Calculated properties

According to r²SCAN, Mg4Cd2In2Te (#139) has a ΔEf of -0.14 eV per atom. According to r²SCAN, Li3PbSn2 (P4/mmm) has a ΔEf of -0.31 eV per atom. According to r²SCAN, TlCrSe2 (#166) has a ΔEf of -0.71 eV per atom. At the r²SCAN+rVV10 level, RbAg3TeSe (C2/m) shows a ΔEf of -0.49 eV per atom. At the HSE06 level, chromous sulfide (CrS) (#57) shows a ΔEf of -0.94 eV per atom. In the lab, CrS (phase not stated) shows a formation enthalpy of -155.64 kJ/mol (298 K). At the r²SCAN level, LaInSb2 (Cmcm) shows a ΔEf of -0.83 eV per atom. According to rev-vdW-DF2, ThBi2Te (#63) has a ΔEf of -0.67 eV per atom. According to optB86b-vdW, mercury monobromide (HgBr) (#12) has a ΔEf of -0.33 eV per atom. In the lab, Hg2Br2 (I4/mmm) shows a formation enthalpy of -49.42 kcal/mol (298 K). At the r²SCAN+rVV10 level, TiNF (I41md) shows a ΔEf of -2.39 eV per atom. According to LDA, PbP (#164) has a ΔEf of 0.11 eV per atom. At the rev-vdW-DF2 level, NbO2(OCN) (#8) shows a ΔEf of -1.61 eV per atom. At the r²SCAN+rVV10 level, Y6PtI10 (#2) shows a ΔEf of -1.52 eV per atom. According to r²SCAN, PbInSeI (#186) has a ΔEf of -0.57 eV per atom. At the PBEsol level, CaPd2Al2 (P4/nmm) shows a ΔEf of -0.77 eV per atom. At the r²SCAN level, Th2AuSb3 (#115) shows a ΔEf of -0.84 eV per atom. According to r²SCAN, Li4Se (#141) has a ΔEf of -0.74 eV per atom. According to r²SCAN, ScSb (P63/mmc) has a ΔEf of -1.12 eV per atom. As measured, ScSb (Fm-3m) has a formation enthalpy of -224 kJ/mol (298 K, direct synthesis calorimetry). According to r²SCAN+rVV10, RaPoO3 (#74) has a ΔEf of -1.99 eV per atom. At the r²SCAN+rVV10 level, Na2AuSb (#63) shows a ΔEf of -0.51 eV per atom. At the r²SCAN level, AgWSbO6 (#46) shows a ΔEf of -1.64 eV per atom. At the r²SCAN level, Au3Bi (#223) shows a ΔEf of 0.18 eV per atom. At the r²SCAN+rVV10 level, Pt4CuBi4 (#187) shows a ΔEf of -0.10 eV per atom. According to r²SCAN+rVV10, K2Pd3Bi3 (#187) (without spin polarization) has a ΔEf of -0.34 eV per atom. According to r²SCAN+rVV10, BaGeP2S6 (#4) has a ΔEf of -0.83 eV per atom. At the r²SCAN level, NaInO2 (P63/mmc) shows a ΔEf of -1.86 eV per atom. At the r²SCAN+rVV10 level, LiRaF3 (#194) shows a ΔEf of -3.79 eV per atom. According to r²SCAN, K3SbSe3S (R3c) has a ΔEf of -1.04 eV per atom. According to r²SCAN, Li2Si3B2O10 (Fdd2) has a ΔEf of -2.79 eV per atom. At the r²SCAN level, SrPd5P3 (Cmcm) shows a ΔEf of -0.71 eV per atom. According to r²SCAN+rVV10, PoSe2 (#166) has a ΔEf of -0.13 eV per atom. According to r²SCAN+rVV10, BaTl3 (#194) has a ΔEf of -0.40 eV per atom. According to PBE, Y4SnCN2 (P3m1) has a ΔEf of -1.09 eV per atom.